Calculations on alpha-Ga4GeO8 (under 3 GPa) with HSE06@PBE yield a calculated smallest direct gap of 3.909 eV.

With HSE06@PBE, we obtain for WMo3S6Se2 (space group P-6m2, no. 187) (remark: doubtful: the k-points may have missed a band edge, or a crossing of bands) a calculated smallest direct gap of 1.547 eV.

Calculations on Cd2SSe (space group P3m1, no. 156) with GW (G0W0@PBE) yield a calculated smallest direct gap of 1.526 eV.

With PBE0@PBE, we obtain for SiO2 (space group P6322, no. 182) a calculated smallest direct gap of 8.053 eV. Measurements on SiO2 (P42/mnm) find an optical gap of 8.75 eV (single crystal, 290 K, optical absorption threshold).